Calculated properties

RPA@r2SCAN predicts that SrZrSO₆ (P312, #149) has a formation energy of -2.30 eV/atom.
HSE06 predicts that I-Cu₂WS₄ (I4̄2m, #121) has a calculated band gap of 2.37 eV. In experiments on it, the optical gap is 2.1 eV (roughly, at an unstated temperature, by diffuse reflectance, on a powder).
PBEsol gives RhGaS (Pmn2₁, #31) a bulk modulus of 134 GPa.
SevenNet-0 (machine-learned potential) predicts that ZrTa2Ti3 (P4/mmm) (remark: doubtful: it relaxed to a cell whose proportions differ from the given one's by over 8%) has a formation energy of 0.00 eV/atom.
r²SCAN gives Li₂MgZnSb₂ (P4̄m2, #115) a hole mass (harmonic mean over directions) of 0.202 m_e.
HSE06 gives Cs₄Cu₄Te₃Se (Cm, #8) (uniaxially strained by -4.5% along [100], zero transverse strain) a calculated band gap of 2.48 eV.
r²SCAN gives Mg2Sb2O7 (C2/m) a density of 4.476 g/cm³, a mean distance to the nearest neighbour of 1.911 Å, a lattice constant a of 6.418 Å, a lattice constant b of 9.122 Å, a lattice constant c of 5.201 Å and a β of the conventional cell of 100.0 °.
PBEsol gives CsReCl₆ (R3̄, #148) a bulk modulus of 11 GPa.
mBEEF predicts that Au₂HgSiSe₂Te₂ (Fmm2, #42) has a volume of 27.9 Å³/atom.
AM05 gives C54 NbSi₂ a density of states within about 0.2 eV of the Fermi level of 0.333 states/eV per atom.
rVV10 gives TiWS₂Te₂ (P6̄m2, #187) ([112̄0] axis strained uniaxially by -2%) a largest spin moment on one atom of 0.126 μB, an energy relative to the unstrained cell of 2.251 meV/atom and a uniaxial stress, positive in tension of -1.525 GPa.
LDA predicts that CaP₂ (P2₁/m, #11) has a formation energy of -0.82 eV/atom.
PBEsol gives GaAl2N3 (P4/nmm) (at 5 GPa) a lowest optical phonon at the zone centre (negative if imaginary) of 151.9 cm⁻¹, a mean lattice thermal conductivity at 300 K of 24.63 W/(m K), a lattice thermal conductivity across the c axis at 300 K of 28.04 W/(m K), a lattice thermal conductivity along the c axis at 300 K of 17.82 W/(m K) and a mean lattice thermal conductivity at 300 K with a single isotope of each element of 24.77 W/(m K).
revTPSS predicts that W₂RuNi (P4/mmm, #123) has a volume of 13.6 Å³/atom.
r²SCAN gives CuGaC₄N₄ (P4̄3m, #215) ([111] axis strained uniaxially by -0.75%) a volume of 19.6 Å³/atom.
HSE06 gives ScCo2BSi (I4mm) a density of states within about 0.2 eV of the Fermi level of 0.259 states/eV per atom, a shear modulus (Hill average) of 133.4 GPa, a Young's modulus (Hill average) of 325.1 GPa, an elastic constant C11 of 376.4 GPa, an elastic constant C12 of 113.3 GPa and an elastic constant C13 of 117.0 GPa.